Computed values

Task: estimate the r²SCAN+rVV10 result for P2-type K2Mg2TeO6.
Answer: ΔE_f -2.14 eV/atom

Q: What does r²SCAN+rVV10 give for EuSO4 (space group P2_1/m)?
A: The ΔE_f is -2.38 eV/atom.

Q: What does r²SCAN give for Ca2Ag9Al8 (space group R-3m)?
A: The ΔE_f is -0.17 eV/atom.

Task: estimate the r²SCANh result for Cs2Hf4O9 (space group P2_1/m).
Answer: ΔE_f -3.36 eV/atom

Q: What does GGA-PBE give for Ta2WB5 (space group Amm2)?
A: The ΔE_f is -0.58 eV/atom.

Q: What does r²SCAN give for MoMnSn4 (space group I422)?
A: The ΔE_f is 0.04 eV/atom.

Task: estimate the r²SCAN+rVV10 result for Cs2PtBi2 (space group Cmmm) (spin-unpolarized).
Answer: ΔE_f -0.37 eV/atom

Task: estimate the r²SCAN+rVV10 result for CdP8Te (space group P2).
Answer: ΔE_f -0.07 eV/atom

Task: estimate the r²SCAN+rVV10 result for Li2NiMn3O8 (space group R-3m).
Answer: ΔE_f -2.08 eV/atom

Q: What does r²SCAN give for MnNiSb (space group R-3m)?
A: The ΔE_f is -0.30 eV/atom.

Task: estimate the r²SCAN+U result for Fe3V2SbO12 (space group Cc).
Answer: ΔE_f -1.90 eV/atom

Q: What does r²SCAN give for Ti3Bi (space group Cmcm) (spin-unpolarized)?
A: The ΔE_f is -0.14 eV/atom.

Task: estimate the r²SCAN result for TiFe5 (space group F-43m).
Answer: ΔE_f -0.10 eV/atom

Task: estimate the r²SCAN result for Y12Ni2Zn5 (space group Immm).
Answer: ΔE_f -0.23 eV/atom

Q: What does r²SCAN+D4 give for Pt5C2O2Cl10 (space group P1)?
A: The ΔE_f is -0.58 eV/atom.

Q: What does r²SCAN+rVV10 give for Li2MnN2 (space group Ibam)?
A: The ΔE_f is -0.67 eV/atom.

Task: estimate the GGA-PBE result for Ta4ReOs3 (space group Im-3m).
Answer: ΔE_f -0.27 eV/atom

Experiment gives Ni2SiO4 (Fd-3m) a formation enthalpy of -1390 kJ/mol (powder, 298.15 K).
Q: What does r²SCAN give for gamma-Ni2SiO4?
A: The ΔE_f is -1.96 eV/atom.

Q: What does r²SCAN+rVV10 give for Li4SrBi2 (space group R-3m)?
A: The ΔE_f is -0.79 eV/atom.

Task: estimate the r²SCAN result for ErReSi (space group Cmcm).
Answer: ΔE_f -0.55 eV/atom

Q: What does r²SCAN give for CaFeAs (space group Pnma)?
A: The ΔE_f is -0.66 eV/atom.

Task: estimate the GGA-PBEsol result for LaAcCu2Te4 (space group C2/m).
Answer: ΔE_f -0.96 eV/atom

In the lab, Sr(ClO3)2 (Fdd2) shows a formation enthalpy of -766 kJ/mol (single crystal, 298 K).
Q: What does r²SCAN+rVV10 give for Sr(ClO3)2 (space group Fdd2)?
A: The ΔE_f is -0.84 eV/atom.

Q: What does r²SCAN give for SrLa2Cu2O6 (space group I4/mmm)?
A: The ΔE_f is -2.53 eV/atom.

Task: estimate the r²SCAN result for MgMnN2 (space group I4_1/amd).
Answer: ΔE_f -0.72 eV/atom

Task: estimate the HSE06 result for Ba3Hf2ZrO9 (space group P-3m1).
Answer: ΔE_f -3.45 eV/atom

Measurements on Li2O2 (P63/mmc) find a formation enthalpy of -151.7 kcal/mol (298 K).
Task: estimate the r²SCAN+rVV10 result for hexagonal Li2O2 (space group P63/mmc).
Answer: ΔE_f -1.57 eV/atom

Task: estimate the r²SCAN result for SmMgScO4 (space group Pnma).
Answer: ΔE_f -3.50 eV/atom

In experiments on LiCu2O2 (Pnma), the formation enthalpy is -555.8 kJ/mol (powder, 298 K, HCl solution calorimetry at room temperature).
Q: What does r²SCAN give for LiCu2O2 (space group Cmcm)?
A: The ΔE_f is -1.10 eV/atom.

Q: What does r²SCAN+rVV10 give for CsAlCl4 (space group I4_1/a)?
A: The ΔE_f is -2.12 eV/atom.

Q: What does r²SCAN give for Cu3PdO4 (space group P2/c)?
A: The ΔE_f is -0.73 eV/atom.

Task: estimate the GGA-PBE result for Cs10Cu2Te2Se5 (space group P-3m1).
Answer: ΔE_f -0.90 eV/atom